First-principles data

YRhO₃ (#62) by r2SCAN -> computed band gap 1.2 eV
Be₃Si₆H₈F₆ (#5) by HSE06 -> computed band gap 3.2 eV
CaRhIr (#91) by r2SCAN -> computed band gap 0.0 eV
AuWTe4 (P21/m), no spin by r2SCAN -> computed band gap 0.0 eV
Ba₆CoSc₂Ta₃O₁₈ (#166) by HSE06 -> computed band gap 4.5 eV
AgZn₂AlO₄ (#121) by HSE06 -> computed band gap 1.9 eV
AgPN₂ (#122) by HSE06 -> computed band gap 3.4 eV
magnesium tetrafluoroborate (Mg(BF₄)₂) (#164) by HSE06 -> computed band gap 10.7 eV
Be2B3N7 (P-62m) by r2SCAN+rVV10 -> computed band gap 1.6 eV
TiVO₃ (#148) by r2SCAN+U -> computed band gap 1.0 eV
Li₅BaYCdBiSb₃ (#156) by HSE06 -> computed band gap 0.6 eV
AlGe₂Si₂As (#156) by HSE06 -> computed band gap 1.3 eV
Zr₃SnO₈ (#215) by r2SCAN -> computed band gap 4.6 eV
wurtzite boron arsenide (#186) by HSE06+D3 -> computed band gap 1.7 eV [measured: BAs (cubic (zinc blende), F-43m): band gap = 1.82 eV (single crystal, 300 K, UV-visible absorption)]
Li₂TaNbO₄ (#51) by HSE06 -> computed band gap 2.5 eV
TiSn5O12 (Pc) by HSE06 -> computed band gap 3.1 eV